Calculated properties

HfCu2Al (#194) was studied in r2SCAN+SOC, where its mean density of states in a window of roughly ±0.4 eV centred on E_F equals 0.335 states/eV per atom. NbWMn4 (#216) was studied in HSE06, where its mean density of states in a window of roughly ±0.4 eV centred on E_F equals 0.606 states/eV per atom, its near-E_F spin polarization equals -11.14 % and its maximum site-projected spin moment equals 2.674 μB. Within r²SCAN, Ag4Zn4In3Ga (#156) is found to have a mean density of states in a window of roughly ±0.4 eV centred on E_F of 0.325 states/eV per atom, a Γ-point frequency of the computational cell's topmost phonon branch of 174.9 cm⁻¹ and a mixing enthalpy with respect to P3m1 AgZnGa and P3m1 AgZnIn of 4.408 meV per atom. Within BEEF-vdW, 1T-titanium ditelluride (#164) is found to have a mean density of states in a window of roughly ±0.4 eV centred on E_F of 0.548 states/eV per atom. Sr2Fe3O3S2 (#55) was studied in r2SCAN+rVV10, where its mean density of states in a window of roughly ±0.4 eV centred on E_F equals 0.257 states/eV per atom, its near-E_F spin polarization equals -87.04 % and its maximum site-projected spin moment equals 3.497 μB. Experiment gives Sr2Fe3O3S2 (Pbam) an ordered moment of 3.6 μB (for Fe, 2 K, neutron powder diffraction). Within TASK, a neutral Fe vacancy (site 4 of 4) in MgTa3Fe8 (P3m1) (36-atom cell) is found to have a mean density of states in a window of roughly ±0.4 eV centred on E_F of 0.608 states/eV per atom, a near-E_F spin polarization of -3.47 %, a net spin magnetization integrated over the cell of 43.31 μB and a maximum site-projected spin moment of 2.482 μB. Within HSE03, a neutral Mg monovacancy (V_Mg) (site 2 of 4) in Mg3Pd (#185) (24-atom host supercell) is found to have a mean density of states in a window of roughly ±0.4 eV centred on E_F of 0.392 states/eV per atom. Zn substituting for Ni in La6NiSn2 (Fm-3m) (1 in 4) was studied in rev-vdW-DF2, where its mean density of states in a window of roughly ±0.4 eV centred on E_F equals 0.991 states/eV per atom. La4Al2O (I4/mmm) was studied in vdW-DF-cx, where its mean density of states in a window of roughly ±0.4 eV centred on E_F equals 0.997 states/eV per atom. A Cr atom occupying a Mn lattice site (Cr_Mn) in MnPt4PdAs (#123) (substituted fraction x = 1/4) was studied in r²SCAN, where its mean density of states in a window of roughly ±0.4 eV centred on E_F equals 0.420 states/eV per atom, its near-E_F spin polarization equals 38.85 %, its net spin magnetization integrated over the cell equals 17.37 μB and its maximum site-projected spin moment equals 4.310 μB. A Bi atom occupying a Se lattice site (Bi_Se) in MgAgSe2O6 (#12) (substituted fraction x = 1/6) was studied in HSE06 (remark: doubtful: the cell isn't fully relaxed), where its mean density of states in a window of roughly ±0.4 eV centred on E_F equals 0.010 states/eV per atom. Within HSE06, In substituting for Zn in Mg5ZnGa2 (P63/mmc) (1 in 6) (remark: doubtful) is found to have a mean density of states in a window of roughly ±0.4 eV centred on E_F of 0.235 states/eV per atom. YAuIn (#157) was studied in LDA, where its mean density of states in a window of roughly ±0.4 eV centred on E_F equals 0.447 states/eV per atom. A Pb atom occupying a vanadium lattice site (Pb_V) in 1T-vanadium diselenide (Pb doping level: 11.1%) was studied in rVV10, where its mean density of states in a window of roughly ±0.4 eV centred on E_F equals 0.721 states/eV per atom, its net spin magnetization integrated over the cell equals 0.000 μB and its maximum site-projected spin moment equals 0.000 μB. Within optB88-vdW, Ti6AlSn (#164) is found to have a mean density of states in a window of roughly ±0.4 eV centred on E_F of 1.137 states/eV per atom. Within HSE06, a neutral C monovacancy (v_C) (site 1 of 2) in Ti3VC3 (#63) (28-atom host supercell) is found to have a mean density of states in a window of roughly ±0.4 eV centred on E_F of 0.306 states/eV per atom.